Calculated properties

- Ge2SnTiO6 [P4/mmm]: AM05+U calculated smallest direct gap 1.898 eV
- ordered Zr0.5Ti0.5O2 [Cmmm]: GW (G0W0@PBE) calculated smallest direct gap 3.750 eV; vs measured: Zr0.5Ti0.5O2 (alloy, Pbcn): band gap 3.65 eV (diffuse reflectance at room temperature)
- layered alpha-AlLiO2, -1.2% biaxial strain in the (0001) plane: HSE calculated smallest direct gap 8.674 eV
- ordered Si2.5Ge0.5N4 [Pm], +2.4% uniaxial strain along [010], other dimensions held: HSE06@PBE calculated smallest direct gap 5.477 eV
- Ge3N2O3 [Cmc21]: GGA-PBE calculated smallest direct gap 0.928 eV
- Ga2AlN3 [Immm], -3% uniaxial strain along [100]: GGA-PBE calculated smallest direct gap 1.580 eV; vs measured: Ga2AlN3 (alloy, P63mc): band gap 4.09 eV (film, photoluminescence peak)
- ScInO3 (scandium indium oxide) [R3c], -4.5% biaxial strain in the (0001) plane: PBE0 calculated smallest direct gap 5.160 eV
- ordered W0.5Mo0.5S2, nanosheet, +2% uniaxial strain along a shortest lattice vector: HSE06@PBE calculated smallest direct gap 2.309 eV
- Na2Tl2OBr2 [I4/mmm]: PBE+D3(BJ) calculated smallest direct gap 0.719 eV
- ZnIn2Se4 (zinc indium selenide) [I-4], +1% biaxial strain in the (001) plane: PW91 calculated smallest direct gap 0.972 eV; vs measured: unstrained ZnIn2Se4 (thiogallate, I-4): smallest direct gap 1.82 eV (300 K, optical)
- 4H-CdTe [P63mc]: revPBE calculated smallest direct gap 0.919 eV; vs measured: CdTe (F-43m): band gap 1.45 eV (298 K)
- CsCl-type RbCl, +1.2% uniaxial strain along [110]: GW (G0W0@LDA) calculated smallest direct gap 7.836 eV; vs measured: unstrained RbCl (Fm-3m): band gap 8.3 eV
- ordered Si0.875Ge0.125 [P-43m], -2.4% biaxial strain in the (001) plane: LDA+SOC (remark: doubtful: the gap is so narrow that the bands may be crossed or inverted) calculated smallest direct gap 0.076 eV
- AuAlTi2O6 [Pmm2], at 5 GPa: GGA-PBE calculated smallest direct gap 1.085 eV
- ordered AlAs0.5P0.5 [P-4m2], -1.5% uniaxial strain along [110], other dimensions held: r²SCAN calculated smallest direct gap 1.778 eV
- YScAlN3 [Amm2]: HSE calculated smallest direct gap 1.563 eV